HSE06+SOC gives monoclinic Ta2FeS6 (space group Cm) a undoped conductivity over relaxation time (900 K) of 0.00024 ×10¹⁸ per Ω m s.

r²SCAN+rVV10 predicts that monoclinic Mg2TeSe (space group Cm) has a rms displacement along one axis at 0 K (Mg) of 0.062 Å, a rms displacement along one axis at 0 K (Te) of 0.044 Å and a rms displacement along one axis at 0 K (Se) of 0.047 Å.

r²SCAN+SOC predicts that orthorhombic Ni2CoNb (space group Amm2) has a magnetic anisotropy constant of 0.054 MJ/m³ and a magnetic anisotropy energy of 0.016 meV per magnetic atom.

r²SCAN+SOC predicts that tetragonal FeMoTi2 (space group P4/mmm) has an orbital moments (spins along c, Ti) of -0.017 μB, an orbital moments (spins along c, Fe) of 0.050 μB and an orbital moments (spins along a, Ti) of -0.016 μB.

r²SCAN predicts that monoclinic AuSiAs (space group C2) has a field gradient Vzz (Au) of 48.6 ×10²¹ V/m², a field gradient's asymmetry (Au) of 0.15, a quadrupole coupling size (Au) of 643 MHz and a highest NQR line (Au) of 323 MHz.

r²SCAN+rVV10 predicts that tetragonal Bi4Pt2Sr (space group P42/mnm) has a field gradient Vzz (Pt) of 5.81 ×10²¹ V/m² and a field gradient's asymmetry (Pt) of 0.45.

r²SCAN+rVV10 with HSE06 band edges predicts that I41/a SrZnF4(112) on Pnma Cd2GeAs4(001) has a valence offset (film less substrate) of -5.69 eV and a conduction offset (film less substrate) of 1.23 eV.

r²SCAN+SOC gives electrons in monoclinic Ti2La2O5Se2 (space group C2/m) (remark: The undoped crystal's own electrons and holes change the coefficient by 10 μV/K or more up to 10¹⁹ per cm³ at 900 K, and the second set's often at heavier doping and lower temperature too. Those values hang on the gap, and on giving electrons and holes the same relaxation time. r2SCAN usually makes a gap too narrow. HSE06 gives these bands a gap of 1.50 eV) a highest power factor over relaxation time (with a coefficient of at least 100 microvolt per K, 300 K) of 5.1 ×10¹⁰ W/(m K² s).

r²SCAN gives tetragonal AgLa4 (space group I4/m) a field gradient's asymmetry (La) of 0.20, a field gradient Vzz (Ag) of 2.06 ×10²¹ V/m² and a field gradient's asymmetry (Ag) of 0.00.

r²SCAN+rVV10 with HSE06 band edges gives MoSe2 on GeBi2Te4 (remark: this method failed a lab check: barrier for holes) a hole barrier from the lower sheet into the upper of 0.298 eV.

r²SCAN predicts that Ca8Ga2Ge (space group C2/m) has a field gradient Vzz (Ga) of -4.81 ×10²¹ V/m², a field gradient's asymmetry (Ga) of 0.83, a quadrupole coupling size (Ga) of 19.9 MHz, a highest NQR line (Ga) of 11.0 MHz, a field gradient Vzz (Ge) of 4.17 ×10²¹ V/m² and a field gradient's asymmetry (Ge) of 0.48.

r²SCAN gives LiCaAlF6 (space group P-31c) a hole Frohlich coupling of 22.9.

r²SCAN gives orthorhombic Sn2MoTi3 (space group Cmmm) a Neel temperature of 75 K and a Curie Weiss temperature of 61 K.

r²SCAN gives cubic Sn2Sr6N (space group Fm-3m) an energy above hull of 0.0 meV/atom, a cohesive energy of 3.22 eV/atom and a formation energy with spin-orbit coupling of -0.763 eV/atom.

r²SCAN predicts that Ti2CrNiIr2Al2 (space group P-4m2) has a field gradient's asymmetry (Ti) of 0.14.

DD-RSH-CAM gives Li(Mg) in orthorhombic magnesium selenate (space group Pnma) (remark: further charges may be stable) a transition level above valence band (+1/0) of 2.26 eV.

r²SCAN predicts that rhombohedral RbTeF6 (space group R-3m) has a nearest neighbours (Te–F) of 1.96 Å and a nearest neighbours (Rb–F) of 2.97 Å.

r²SCAN+U shifted to the HSE06 gap gives monoclinic Fe2LuO4 (space group Pm) a direct absorption at 589 nm of 12 per μm.

r²SCAN gives the 197Au Mössbauer spectrum of tetragonal AlZnAu2Ca (space group I-4m2) a quadrupole splitting (Au) of -1.55 mm/s, a field gradient Vzz (Au) of -14.1 ×10²¹ V/m² and a field gradient's asymmetry (Au) of 0.51.

r²SCAN gives 4H-carborundum a refractive indices for light polarised (across c) of 2.561 and a refractive indices for light polarised (along c) of 2.611. Experimentally, SiC (P63mc) has a refractive index of 2.561 (4-layer polytype, in the basal plane, 300 K, Cauchy fit) and a refractive index of 2.712 (4H, along c).

HSE06+SOC predicts that GaGeS (space group R-3m) has a undoped conductivity over relaxation time (a, 300 K) of 4.3e-06 ×10¹⁸ per Ω m s and a undoped conductivity over relaxation time (c, 300 K) of 2e-06 ×10¹⁸ per Ω m s.

r²SCAN predicts that orthorhombic In2Au2Y3 (space group Cmmm) has a field gradient Vzz (Au) of 37.6 ×10²¹ V/m², a field gradient's asymmetry (Au) of 0.26, a quadrupole coupling size (Au) of 498 MHz and a highest NQR line (Au) of 252 MHz.

r²SCAN predicts that tetragonal InIr2Nb2Sb (space group I-42d) has a field gradient Vzz (Ir) of 6.49 ×10²¹ V/m² and a field gradient's asymmetry (Ir) of 0.84.

r²SCAN with HSE06 band edges gives K(Ba) in tetragonal ScBa2O3F (space group I4mm) (under growth conditions most conducive to the defect, on the 2a site at (0, 0, 0)) (remark: further charges may be stable) a formation energy with Fermi level in mid gap of -0.48 eV.